compound & symmetry & theory & result & experiment \\
\hline
orthorhombic Ti3CN2 & No. 71 & DFT (r2SCAN) & optical dielectric constant (real part, 633 nm) -0.04; Im(ε) at 633 nm 4.3 & - \\
Ba3Sr6Ca & P21/m & DFT (r2SCAN) & Ba 5d PDOS at EF (states/eV/Ba atom) 0.41; Sr 4d PDOS at EF (states/eV/Sr atom) 0.38; Ca 3d PDOS at EF (states/eV/Ca atom) 0.29 & - \\
monoclinic PaIBr3 & No. 12 & r2SCAN+rVV10 & Br 4p-band center vs. VBM (occupied states) -3.17 eV & - \\
hexagonal Na2Nb2P6O21 & No. 176 & DFT (r2SCAN) & E_hull 0.0 meV atom⁻¹; E_coh per atom 5.57 eV per atom; density 2.76 g cm⁻³ & - \\
Zn2Ti3O8 & C2/m & DFT (r2SCAN) & bulk modulus divided by modulus of rigidity 3.00; longitudinal acoustic velocity 7.00 km s⁻¹; transverse acoustic velocity 3.36 km s⁻¹; mean sound speed 3.78 km s⁻¹; Debye temperature 505 K; minimum lattice thermal conductivity κ_min 1.5 W m-1 K-1 & - \\
tetragonal InNbRh2 & No. 123 & DFT (r2SCAN) & shear modulus μ 81.1 GPa; Young's modulus 214 GPa; negative ratio of transverse to axial strain 0.32; density 10.7 g cm⁻³; bulk modulus −V(∂P/∂V) 196 GPa; A^U 0.25 & - \\
trigonal Mg2Cd2O5H2 & No. 164 & r2SCAN+SOC & valence-band spin splitting 0.00 meV; linear spin-splitting coefficient for holes 0.00 eV Å; spin-splitting energy ΔE (CB) 0.00 meV; linear spin-splitting coefficient of the conduction band 0.00 eV Å & - \\
monoclinic BiLa3PN & No. 11 & r2SCAN+rVV10 & density of states at the Fermi level with spin-orbit coupling 0.04 per eV per atom & - \\
orthorhombic GaAu2Cu2 & No. 36 & DFT (r2SCAN) & E_f -0.05 eV per atom & - \\
FrPtTeO6 & P312 & DFT (r2SCAN) & average spin moment per Pt atom including induced moments 1 μ_B & - \\
Cs2LaUSe4 & P2/m & r2SCAN+rVV10 & E_hull 2 meV atom⁻¹; E_coh per atom 4.68 eV per atom; density 5.70 g cm⁻³ & - \\
Ta2CoAl3 & P63/mmc & DFT (r2SCAN) & volume 14.6 Å³/atom & - \\
orthorhombic BaB2O4 & No. 74 & DFT (r2SCAN) & Bader partial charge averaged over Ba sites 1.65 e; Bader partial charge averaged over B sites 2.43 e; Bader partial charge averaged over O sites -1.63 e & - \\
monoclinic Al4Pt2Hf3 & No. 12 & DFT (r2SCAN) & color coordinate L* 76; color coordinate a* -1; CIELAB b* 3; CIELAB chroma 3 & - \\
trigonal CuNaKF6 & No. 149 & DFT (r2SCAN) & electric field gradient (EFG) Vzz at fluorine nuclei 26.7 ×10²¹ V/m²; (Vxx − Vyy)/Vzz at the F site 0.06 & - \\
orthorhombic PbTl2Sr3 & No. 65 & DFT (r2SCAN) & unscreened Drude plasma energy 4.57 eV; lowest principal unscreened plasma frequency 3.89 eV; lowest plasmon frequency 10.68 eV; plasmonic quality factor −ε1/ε2 at 633 nm 1.4; absorptance averaged over the solar spectrum in the opaque limit 30 %; daylight transmission at 10 nm thickness 49 % & - \\
orthorhombic ordered Cs0.75Rb0.25Cl & No. 65 & r2SCAN+rVV10 & electric field gradient (EFG) Vzz at rubidium nuclei 0.61 ×10²¹ V/m²; (Vxx − Vyy)/Vzz at the Rb site 0.75; unsigned quadrupole coupling constant (QCC) of Rb 1.96 MHz; position of the highest-frequency peak in the rubidium NQR spectrum 1.07 MHz & - \\
tetragonal UCaLiF8 & No. 82 & r2SCAN+U & Bader partial charge averaged over Li sites 0.92 e; Bader partial charge averaged over Ca sites 1.71 e; Bader partial charge averaged over U sites 3.23 e; Bader partial charge averaged over F sites -0.73 e & - \\
rhombohedral BiPr3Rb4S8 & No. 166 & r2SCAN+rVV10 & electron eff. mass (ab plane) 0.65 m_e; conduction-band effective mass along c 0.77 m_e & - \\
rhombohedral Ag2Ca2SrGe2 & No. 166 & hybrid DFT (HSE06) & calculated E_gap 0.00 eV & - \\
hexagonal Ag2Ni3Ba & No. 191 & DFT (r2SCAN) & Ba 5d PDOS at EF (states/eV/Ba atom) 0.14; Ni 3d PDOS at EF (states/eV/Ni atom) 1.40; Ag 4d PDOS at EF (states/eV/Ag atom) 0.099 & - \\
triclinic C10H24Cl4CuN4S2 & No. 2 & r2SCAN+rVV10 & ∂Eg/∂p -7.3 meV/GPa; calculated band gap volume deformation potential 0.10 eV; calculated direct band gap deformation potential ∂Eg,dir/∂ln V 0.12 eV; bulk modulus −V(∂P/∂V) 13.9 GPa & - \\
orthorhombic Al3Rh2Ba3 & No. 62 & DFT (r2SCAN) & Bader partial charge averaged over Ba sites 1.01 e; Bader partial charge averaged over Rh sites -2.45 e; Bader partial charge averaged over Al sites 0.62 e & - \\
YCu2Al & R-3m & DFT (r2SCAN) & average Bader volume per Y atom 15.8 Å^3; average Bader volume per Cu atom 20.8 Å^3; average Bader volume per Al atom 12.5 Å^3 & - \\
C4H2N3S2 & P-1 & r2SCAN+rVV10 & volume 12.0 Å³/atom & volume 12.84 Å³/atom (293 K, diffraction) \\
tetragonal Ga2TlRbF8 & No. 82 & DFT (r2SCAN) & E_hull 74 meV atom⁻¹; E_coh per atom 4.05 eV per atom; density 4.62 g cm⁻³; formation energy with SOC -2.738 eV per atom & - \\
monoclinic Cr2S3O12 & No. 14 & r2SCAN+U & Cr 3d electron count per atom (filled states) 4.0; Cr 3d-band center vs. VBM (occupied states) -2.25 eV; S 3p electron count per atom (filled states) 1.2; S 3p-band center vs. VBM (occupied states) -6.79 eV; O 2p electron count per atom (filled states) 4.9; O 2p-band center vs. VBM (occupied states) -3.50 eV & - \\
tetragonal Ir4CoY2Si3 & No. 115 & DFT (r2SCAN) & bulk modulus B 191 GPa & - \\
MoPt12Zn3 & P4/mmm & DFT (r2SCAN) & Mo 4d PDOS at EF (states/eV/Mo atom) 1.27; Pt 5d PDOS at EF (states/eV/Pt atom) 0.82; Zn 3d PDOS at EF (states/eV/Zn atom) 0.013 & - \\
orthorhombic ZnRu2P & No. 63 & DFT (r2SCAN) & Bader partial charge averaged over Ru sites -0.13 e; Bader partial charge averaged over Zn sites 0.37 e; Bader partial charge averaged over P sites -0.11 e & - \\
TaRhAu2 & I-4m2 & DFT (r2SCAN) & spectral position of the reflectivity minimum 700 nm; reflectance at the local minimum of the reflection spectrum 49 % & - \\
cubic Ag3SeO4F & No. 215 & DFT (r2SCAN) & bulk modulus B 71 GPa & - \\